Calculated properties

Task: estimate the WC result for the (10-10) surface of MnNiTe2 [P-3m1] (3.5 Å film).
Answer: electronic DOS in a window of about ±0.2 eV centered on the Fermi energy 0.692 states/eV per atom, DOS spin polarization near EF -12.82 % and max. atomic spin moment ms 4.255 μB

Task: estimate the PET-MAD-S 1.6 (machine-learned potential) result for TlGaSeTe [R3m] (remark: doubtful: it includes the strain energy of another functional's geometry).
Answer: formation energy per atom -0.32 eV atom⁻¹

Task: estimate the DFT (PBEsol) result for the Ag₂CuSn(100) surface [Pmn2₁] (film 9.2 angstroms in thickness).
Answer: surface energy 0.81 J/m2

Q: What does SCAN give for substitutional O on the N site (O_N) (site 2 of 3) in B₆N₅P [R3] (substituted fraction x = 1/20)?
A: The total spin moment ms of the cell is 1 μB and the max. atomic spin moment ms is 0.410 μB.

Q: What does AM05 give for the (001) surface plane of yttrium orthoniobate (YNbO₄) [P2/c] (film 7.9 angstroms in thickness)?
A: The surface energy is 0.96 J/m2.

Task: estimate the revTPSS result for the neutral O self-interstitial (Oᵢ) in magnesium metagermanate (MgGeO₃) [R32] (40-atom supercell, referenced to the pure elements) (remark: doubtful: it includes the strain energy of another functional's geometry).
Answer: defect formation enthalpy ΔHf 2.45 eV

Q: What does DFT (r2SCAN) give for RuFe₂Co₂Ni [I4mm] (remark: doubtful: it includes the strain energy of another functional's geometry)?
A: The formation energy per atom is 0.07 eV atom⁻¹.

Task: estimate the HSE06@PBE result for the (010) surface plane of ditantalum pentoxide (Ta₂O₅) [Pmmn] (film 6.5 angstroms in thickness).
Answer: E_vac − E_CBM 3.03 eV
As measured, Ta2O5 (phase not stated) has an electron affinity of 3.3 eV.

Q: What does DFT (PBE) give for substitutional Nb on the Zr site (Nb_Zr) in Zr₃Ti₂Si₃ [P6₃/mcm] (substituted fraction x = 1/12)?
A: The substitution energy is 0.55 eV.

Q: What does DFT (PBEsol) give for the (101̄0) surface plane of melonite (nickel ditelluride) (film 13.3 angstroms in thickness)?
A: The WF is 4.75 eV.
As measured, NiTe2 (P-3m1) has a work function of 4.5 eV (single crystal, (0001) face, 300 K, low-energy cutoff in two-photon photoemission).

Q: What does r²SCAN+D3(BJ) give for a sheet of HfPt3S3Se5 [Pm] (1 layer) (remark: doubtful)?
A: The E_vac − E_CBM is 4.79 eV.

Q: What does DFT (PBE) give for the (10-10) surface of Zr2VN3 [P-3m1] (10.9 Å film) (remark: doubtful)?
A: The electronic DOS in a window of about ±0.2 eV centered on the Fermi energy is 0.446 states/eV per atom.

Task: estimate the DFT (PBEsol) result for the La₂Sb(100) surface [I4/mmm] (film 9.3 angstroms in thickness).
Answer: WF 2.08 eV

Q: What does PBE+rVV10L give for a 2D form of tungsten(VI) sulfide (WS₃) [P4/ncc] (1-layer-thick film)?
A: The E_vac − E_CBM is 4.68 eV.

Task: estimate the vdW-DF result for the (100) surface of Sn7S2Se5 [C2/m] (8.4 Å film).
Answer: E_vac − E_CBM 4.40 eV

Q: What does DFT (LDA) give for the (111) surface of Sr2CoH6 [Fm-3m] (17.2 Å film)?
A: The electronic DOS in a window of about ±0.2 eV centered on the Fermi energy is 0.193 states/eV per atom.